Formula, Space group, Case, Theory, Remark, Result, expt.
Y2Se3, P-3m1, -, QSGW, -, computed min. direct gap 2.614 eV; optical transition energy (median) 5.534 eV, -
FeRu4In5, P4/mmm, at 5 GPa, GGA-PBEsol, -, a-axis lattice constant 3.167 Å; cell length c 15.57 Å; crystal density 10.99 g cm⁻³; avg. NN distance r_NN 2.720 Å; smallest first-neighbour distance of indium 2.701 Å; longest center-to-vertex distance in the In coordination polyhedron 3.167 Å, -
Ag2ZnSnSTe3, Cm, -, HSE, -, computed band gap 0.46 eV, -
Ba2Fe2OSe2Br2, I4/mmm, -, PBEsol+DMFT, -, largest screened d-shell local moment in the paramagnetic phase 3.863 μB; highest instantaneous on-site magnetic moment of the d electrons 3.883 μB, -
MnPd3Zn4, P4/mmm, +1% biaxial strain in the (001) plane, GGA-PBEsol, -, magnetization M 0.36 μB/atom, -
Co2Se3, R-3, -, r²SCAN, doubtful: it includes the strain energy of another functional's geometry, formation energy -0.31 eV per atom, -
BaScAgSe3, P21/m, "(001) biaxial strain, ε = -1.6%", SCAN0, -, computed band gap 2.36 eV, -
Ni2Al3, I4/mmm, under uniaxial strain of -1.2% in the [100] direction, r²SCAN, -, cell length c 14.19 Å; crystal density 5.305 g cm⁻³; avg. NN distance r_NN 2.455 Å; smallest first-neighbour distance of aluminum 2.433 Å; longest center-to-vertex distance in the Al coordination polyhedron 2.986 Å; mean strain normal to the load axis 0.526 %, "unstrained Ni2Al3 (hexagonal, P-3m1): density 4.76 g/cm³"
Sr4Ni5Pd3Sn2Ge6, Fmm2, -, GGA-PBEsol, -, average volume per atom 18.5 Å³/atom, -
YCr2AlO6, R3, R3 order with 12% unlike pairs, GGA-PBEsol, not the ground state, magnetization M 0.60 μB/atom, -
SrAg2SiTe3Se, P1, -, HSE, -, conduction-band effective mass 0.36 m_0, -
L12 MnPt3, -, ferromagnetic alignment, BEEF-vdW, -, computed band gap 0.00 eV, -
MgIrSn2, Cmcm, -3% uniaxial strain along [001], GGA-PBEsol, -, average volume per atom 20.0 Å³/atom, -
ScSH, P-6m2, -, HSEsol, -, average volume per atom 12.0 Å³/atom, -
FrRb2TaTe4, I-42m, I222 order, PET-MAD-S 1.6 (machine-learned potential), -, ΔE relative to the I-42m configuration -0.395 meV per atom, -
Ga7AlTe3Se5, P3m1, at 8 GPa, HSE06+D3, -, relative volume change -16.65 %, -
PtPdGe2, Pmn21, -0.75% biaxial strain in the (001) plane, r²SCAN, -, a-axis lattice constant 3.627 Å; lattice constant b 5.718 Å; cell length c 6.238 Å; crystal density 11.47 g cm⁻³; avg. NN distance r_NN 2.482 Å; smallest first-neighbour distance of platinum 2.489 Å, -
Ba3FeTa2O9, P-3m1, "(0001) biaxial strain, ε = -1.5%", HSE, -, magnetization M 0.27 μB/atom, -
Sr3Cr2O8, R-3m, under uniaxial strain of +1.5% in the [0001] direction, r²SCAN, -, a-axis lattice constant 5.538 Å; cell length c 20.56 Å; crystal density 4.513 g cm⁻³; avg. NN distance r_NN 1.892 Å; smallest first-neighbour distance of oxygen 1.698 Å; longest center-to-vertex distance in the O coordination polyhedron 1.712 Å, "unstrained Sr3Cr2O8 (trigonal R-3m): a = 5.572, c = 20.172 Å (300 K, powder XRD)"
NpRh2Ge2, I4/mmm, -, MACE-MPA-0 (machine-learned potential), -, average volume per atom 17.8 Å³/atom, -
MnCo5P, P4/mmm, -, PBEsol+DMFT, -, computed band gap 0.00 eV, -
C28H26N4S4, P-1, at 3 GPa, ωB97X, -, computed band gap 4.46 eV, -
ordered In0.75Al0.25P0.5Sb0.5, Cm, -, PET-MAD-S 1.6+D3(BJ) (machine-learned potential), -, formation energy -0.27 eV per atom, -
Al3N2As, I-4m2, -, TM, -, computed band gap 0.00 eV, -
C28H16N2, C2/c, -, rVV10, -, softest optical mode frequency at q = 0 (negative if unstable) 31.59 cm⁻¹, -
KZr2PbO6, C2/c, -, DFT-LDA, -, density of states within about 0.4 eV of the Fermi energy 0.226 states/eV per atom, -
CrVZrN3, P3m1, "+1.5% biaxial strain parallel to (0001), zero out-of-plane strain", DFT-LDA, -, computed band gap 0.00 eV, -
ordered Zr0.5Hf0.5WC2, C2/m, -, SevenNet-0 (machine-learned potential), -, average volume per atom 11.5 Å³/atom, -
α-Mg2C3, -, at 12 GPa, mTASK, -, optical absorption threshold at 10 per micron 4.058 eV; 589 nm reflectivity 16.31 %; n at 589 nm 2.355; optical extinction coefficient at a wavelength of 589 nm 0.000; n at 193 nm 1.738; optical extinction coefficient at a wavelength of 193 nm 1.768, -
Hf3Zr3PtNi, R3, -, PET-OMat-S (machine-learned potential), -, average volume per atom 19.7 Å³/atom, -
ordered Hg0.2Zn0.8Te, R3m, under uniaxial strain of +2% in the [0001] direction, HSE, -, computed band gap 1.16 eV, -
ordered SnTe0.25S1.75, P3m1, "(0001) biaxial strain, ε = -1.5%", MACE-MPA-0+D3(BJ) (machine-learned potential), -, average volume per atom 23.1 Å³/atom, -